Crystal	Symmetry	System	Functional	Remark	Calculated band gap [eV]	lab value
carbon dioxide (CO2)	P3121, #152	-	GW (G0W0@PBEsol)	-	9.08	-
Sc5InN6	P4/mmm, #123	-	PBE0	-	1.79	-
Sn2GeSiO8	Cmm2, #35	+2% equibiaxial strain in (001)	HSE06@PBE	-	2.79	-
diopside (calcium magnesium disilicate)	C2/c, #15	+1% equibiaxial strain in (001)	PBEsol	-	4.95	-
alpha-quartz germanium(IV) oxide	-	uniaxial [11-20] strain of -0.75%	PBE	-	3.25	unstrained GeO2 (hexagonal, quartz type, P3121): band gap 6.6 eV
Li2TaNbO6	R-3, #148	pressure: 3 GPa	HSE06@PBE	-	4.79	-
Pb2TiCrO6	P4/mmm, #123	-	PBEsol	-	0.00	-
matlockite-type SrFCl	P4/nmm, #129	+1.2% equibiaxial strain in (001)	HSE06@PBE	-	7.38	-
Hf2Pt2Se3S5	-	atomically thin sheet, biaxially strained in plane by +3%	HSE06@PBE	-	1.91	-
anatase TiO2	I41/amd	-2.25% uniaxial strain along [001]	r2SCAN	-	2.44	unstrained TiO2 (anatase, I41/amd): band gap 3.2 eV
LuYSc2O6	P4/mmm	-	PBE	-	2.55	-
Cu2H	C2/m, #12	in the V2H lattice	optB86b-vdW	-	0.00	-
vanadium(II) oxide (VO)	I4/mmm, #139	pressure: 4 GPa	rSCAN	-	0.21	-
BaSr2Zr3O9	P-3m1, #164	-	LDA	-	3.18	-
WMo3S6Te2	Imm2, #44	-	rev-vdW-DF2	-	0.29	-
Hf4Ni7Ge6	Im-3m, #229	under biaxial strain of +4.5% in the (001) plane, other dimensions fixed	LDA	-	0.00	-
GeSSe	-	sheet, +1% biaxial strain in its plane	HSE06+D3(BJ)	-	0.81	-
PbAl2ZrO6	R32, #155	-	PBEsol	-	2.20	-
Pt6Ge2Si	P-62m	+2% uniaxial strain along [1-100], other dimensions held	PBE	-	0.00	-
3C-carborundum	-	sheared by +1.2% between the [001] and [110] axes	PBE+D4	-	1.52	unstrained SiC (β (cubic, diamond-type), F-43m): band gap 2.2 eV
NaFeAs	P4/nmm	-3% biaxial strain in the (001) plane, other dimensions held	PBE	-	0.00	-
VCoAg	Imm2, #44	+3% equibiaxial strain in (001)	PBEsol	doubtful	0.00	-
double perovskite Ba2ZnMoO6	-	-1.5% equibiaxial strain in (001)	HSE06@PBE	-	4.06	-
GeSi5N8	R-3m, #166	-	PBE	-	2.49	-